AsGa3Sb2 [#156] by PBE+D3 (remark: doubtful) -> DOS within ~0.2 eV of EF 0.036 states/eV per atom
wurtzite AlAs [P63mc] by PBEsol (remark: doubtful) -> cell volume per atom 23.0 Å³/atom; vs lab value: AlAs (F-43m): volume = 22.67 Å³/atom (diffraction)
Na7LiB4O10 [P1], +1% biaxial strain in the (001) plane by TPSS -> computed minimum direct band gap 4.072 eV
ordered ZnS0.2Se0.4Te0.4 [#160] by PBE -> harmonic average of the effective mass of holes over crystal directions 0.199 m0
Ba2GaO6Ta [#123], +2.4% (100) biaxial strain by HSE06@PBE -> computed bandgap 3.23 eV
CMo2N2Nb [#6], -3.6% (001) biaxial strain by PBEsol -> distance from N to its farthest first-shell neighbor 2.138 angstrom, strain perpendicular to the (001) plane 4.284 %
CoFe9Pd2 [#123] by MACE-MPA-0 (machine-learned potential) -> bulk modulus B0 181 GPa
CoCu [Pmmn] by revPBE -> magnetization M 0.77 Bohr magnetons per atom
MoS4Sn, atomically thin sheet by PBEsol -> average distance from each atom to its closest neighbor 2.429 angstrom, separation of the outermost nuclei along the surface normal 2.861 angstrom, length of lattice vector a 3.409 angstrom, b 6.429 angstrom, ⟨d⟩ from the Mo site to its 6 NNs 2.413 angstrom
HfZrS4 [P-3m1], on the lattice of HfTiS4 by PET-OMat-S+D3(BJ) (machine-learned potential) -> c44 22.08 GPa, isotropic Poisson ratio (VRH) 0.245
Sc3InGaN5 [I4mm], +0.5% uniaxial strain along [001] by PBE -> cell volume per atom 11.7 Å³/atom
MgPbSeTe [#156] by GW (G0W0 from PBE) -> computed minimum direct band gap 1.941 eV